yttrium aluminum oxide Y₃AlO₆ (Cm) by MACE-MPA-0 (machine-learned potential) => arithmetic mean of the Voigt and Reuss shear moduli 40.60 GPa, Young's modulus (Voigt–Reuss–Hill average) 102.5 GPa
W₃MoS₇Se (P3m1), -1% uniaxial strain along [1-100] by GFN1-xTB (tight binding) => m_h* (harmonic average over directions) 0.778 m_0, E_strained − E_unstrained 1.003 meV atom⁻¹, σ (uniaxial, tension positive) -1.866 GPa
intermetallic IrAgCuIn (Pmmm) by SevenNet-0 (machine-learned potential) => arithmetic mean of the Voigt and Reuss shear moduli 29.35 GPa, Young's modulus (Voigt–Reuss–Hill average) 82.06 GPa, polycrystalline Poisson's ratio ν (Hill average) 0.398, polycrystalline longitudinal sound velocity 3.764 km s⁻¹, polycrystalline shear wave velocity 1.549 km s⁻¹, Debye characteristic temperature from elastic data 206.1 K
barium titanium ruthenium oxide Ba₂TiRuO₆ (P4/mmm) by DFT-PBE => volume per atom 13.1 Å³/atom
calcium gallium arsenide CaGa₂As₂ (P2₁/c) by PBE0@PBE => calculated energy gap 2.09 eV
hafnium tantalum molybdenum carbide HfTaMoC₃ (P3̄m1), at 20 GPa by SCAN => near-Fermi-level density of states (DOS, window half-width ≈ 0.4 eV) 0.314 states/eV per atom
chalcopyrite CuInSe2 (I-42d), +2% uniaxial strain along [001] by DFT-PBE => volume per atom 25.4 Å³/atom; vs experimental value: unstrained CuInSe2 (I-42d): volume 24.24 Å³/atom (diffraction)
V₂SbTe (P6̄m2) by DFT-HSE06 (remark: not the ground state) => net magnetization 1.23 μ_B/atom
4H-Ag, -0.75% uniaxial strain along [1-100] by EAM (force field) => volume per atom 17.0 Å³/atom; vs experimental value: unstrained Ag (P63/mmc): volume 18.04 Å³/atom (diffraction)
lanthanum aluminum oxide LaAlO₃ (P3m1) by HSE06@PBE => calculated energy gap 3.50 eV; vs experimental value: LaAlO3 (R-3c): band gap 5.6 eV (single crystal, optical measurement)
scandium bismuth aluminum oxide Sc₂BiAlO₆ (R3) by RPBE => m_h* (harmonic average over directions) 2.175 m_0
Pb2HfRuO6 (I4mm) by MACE-MPA-0 (machine-learned potential) (remark: without LO-TO splitting) => ω_max(Γ) 752 cm⁻¹
InGa3P4 (R3m), +2.4% biaxial strain in the (11-20) plane by DFT-HSE06 => calculated direct band gap 1.592 eV
intermetallic YBi₂ (Cmce) by DFT-PBE => near-Fermi-level density of states (DOS, window half-width ≈ 0.4 eV) 0.399 states/eV per atom
intermetallic Mg₇V (I4/mmm), -1.2% biaxial strain in the (110) plane by DFT-PBE => volume per atom 21.3 Å³/atom
intermetallic IrRhPd₂ (C2/m), -1% uniaxial strain along [001] by DFT-PBEsol => a 9.004 Å, unit cell dimension b 2.725 Å, c-axis length 4.652 Å, theoretical density 15.02 g/cm^3, mean distance to the closest neighbouring atom 2.693 Å, shortest Pd nearest-neighbour distance 2.690 Å